First-principles data

Cs2SrMgBi2 [P-4m2], neutral Cs vacancy, 24-atom cell
functional: HISS
remark: doubtful: the k-mesh, or the interpolation on it, may be too coarse
calculated width of the largest electronic gap close to EF: 0.949 eV
calculated E_LUMO − E_HOMO: 0.064 eV

KAlS2 (potassium aluminum sulfide) [No. 5], point defect K_i×, 32-atom supercell
functional: GGA-PBEsol
calculated width of the largest electronic gap close to EF: 3.034 eV
calculated E_LUMO − E_HOMO: 0.000 eV

MgCd6HgTe8 (magnesium cadmium mercury telluride) [No. 1]
functional: HSE06
calculated width of the largest electronic gap close to EF: 1.412 eV
calculated E_LUMO − E_HOMO: 1.412 eV

ScAgTe2 [P-421m], neutral Te vacancy, 32-atom cell
functional: evGW0@r2SCAN
calculated width of the largest electronic gap close to EF: 1.438 eV
calculated E_LUMO − E_HOMO: 1.438 eV

reidite (ZrSiO4) [No. 88], point defect B_Si, substitution level 1/10
functional: DSH
calculated width of the largest electronic gap close to EF: 4.877 eV
calculated E_LUMO − E_HOMO: 1.492 eV
total spin moment ms of the cell: 1 Bohr magnetons
largest local spin magnetic moment μ_spin: 0.244 Bohr magnetons
observed: undoped ZrSiO4 (body-centred tetragonal, I41/amd): band gap = 6.5 eV (approximate experimental value)

barite (BaSO4), point defect V_S×, 48-atom supercell
functional: evGW0@r2SCAN
remark: doubtful
calculated width of the largest electronic gap close to EF: 5.117 eV

InGa3Te3S [No. 156], point defect V_Te× (site 2 of 3), 32-atom supercell
functional: HSE06+D3(BJ)
calculated width of the largest electronic gap close to EF: 0.653 eV
calculated E_LUMO − E_HOMO: 0.653 eV

Cd3Zn3TeS3Se2 [No. 8], point defect Se_i×, 36-atom supercell
functional: GGA-PBEsol
calculated width of the largest electronic gap close to EF: 0.675 eV
calculated E_LUMO − E_HOMO: 0.675 eV

CdHg4As2I4 [No. 4]
functional: r2SCANh
calculated width of the largest electronic gap close to EF: 1.535 eV
calculated E_LUMO − E_HOMO: 1.535 eV

Ba2WO5 (barium tungsten oxide) [No. 62]
functional: DSH
calculated width of the largest electronic gap close to EF: 5.440 eV
calculated E_LUMO − E_HOMO: 5.440 eV
observed: band gap = 3.9 eV (powder, UV-vis diffuse reflectance)

Ga4Al2N5P [No. 8], point defect S_P, substitution level 1/6
functional: HSE06
calculated width of the largest electronic gap close to EF: 0.730 eV
calculated E_LUMO − E_HOMO: 0.000 eV

WSTe [P-6m2], neutral H interstitial, 24-atom cell
functional: HSE06+D3(BJ)
remark: doubtful
calculated width of the largest electronic gap close to EF: 0.630 eV
total spin moment ms of the cell: 0.500 Bohr magnetons
largest local spin magnetic moment μ_spin: 0.110 Bohr magnetons

OsSbTe [P21/c], Ir substituting for Os, 1 in 16
functional: HSE06
calculated width of the largest electronic gap close to EF: 0.838 eV
calculated E_LUMO − E_HOMO: 0.000 eV

tetragonal zircon BiVO4 [No. 141], point defect Co_Bi, substitution level 1/8
functional: vdW-DF2
remark: doubtful
calculated width of the largest electronic gap close to EF: 0.763 eV

Ba2ScTaO6 (barium scandium tantalum oxide) [No. 38], point defect Ta_i×, 30-atom supercell
functional: GGA-PBEsol
calculated width of the largest electronic gap close to EF: 1.917 eV
calculated E_LUMO − E_HOMO: 0.000 eV
observed: undoped Ba2ScTaO6 (Fm-3m): band gap = 4.66 eV (powder, diffuse reflectance)

ordered Mg0.125Zn0.875O [No. 8], point defect V_Zn× (site 1 of 7), 32-atom supercell
functional: HSE06
calculated width of the largest electronic gap close to EF: 1.881 eV
calculated E_LUMO − E_HOMO: 0.390 eV
total spin moment ms of the cell: 2 Bohr magnetons
largest local spin magnetic moment μ_spin: 0.521 Bohr magnetons

K2SrZn2S4 (potassium strontium zinc sulfide) [No. 12], point defect Sr_i×, 27-atom supercell
functional: MS1
calculated width of the largest electronic gap close to EF: 1.630 eV
calculated E_LUMO − E_HOMO: 1.630 eV

ordered Sn0.25Ge0.75O2 [No. 12], point defect O_i×, 36-atom supercell
functional: HSE06
calculated width of the largest electronic gap close to EF: 3.605 eV
calculated E_LUMO − E_HOMO: 3.605 eV

SnSi13 (tin silicide) [No. 44]
functional: MVS
calculated width of the largest electronic gap close to EF: 0.510 eV
calculated E_LUMO − E_HOMO: 0.510 eV

SrSn2Se3 (strontium tin selenide) [No. 164]
functional: HSE06
calculated width of the largest electronic gap close to EF: 0.849 eV
calculated E_LUMO − E_HOMO: 0.849 eV

Ca2Sb2O7 [Fd-3m], P substituting for Sb, 1 in 8
functional: HISS
calculated width of the largest electronic gap close to EF: 2.321 eV
calculated E_LUMO − E_HOMO: 2.321 eV
observed: undoped Ca2Sb2O7 (Imma): band gap = 4.02 eV

Mg3Hg2ZnTe6 (magnesium mercury zinc telluride) [No. 156], point defect Ca_Mg (site 3 of 3), substitution level 1/9
functional: HSE06
calculated width of the largest electronic gap close to EF: 0.985 eV
calculated E_LUMO − E_HOMO: 0.985 eV

ZnIr2Te4 (zinc iridium telluride) [No. 141], point defect In_Zn, substitution level 1/4
functional: OFR2
calculated width of the largest electronic gap close to EF: 0.323 eV
calculated E_LUMO − E_HOMO: 0.000 eV

Cu2ZnSnS4 [P-42m], neutral Sn vacancy, 32-atom cell
functional: HSE06
calculated width of the largest electronic gap close to EF: 1.012 eV
calculated E_LUMO − E_HOMO: 0.000 eV